First-principles data

Task: estimate the DFT-HSE06 result for In2AlGaNSb3 in No. 25.
Answer: computed band gap 0.0 eV

Task: estimate the DFT (LDA) result for Ti4MoWAl6 in No. 12.
Answer: computed band gap 0.0 eV

Q: What does revPBE0 give for MgZnO2 in No. 65 ((001) biaxial strain, ε∥ = +1%, ε⊥ = 0)?
A: The computed band gap is 4.5 eV.
Experimentally, MgZnO2 (alloy, P63mc) has a band gap of 4.5 eV (film).

Task: estimate the DD-r²SCANH result for Al2O3 in P63/mmc.
Answer: computed band gap 8.0 eV
Measurements on Al2O3 (α, R-3c) find a band gap of 8.7 eV (single crystal).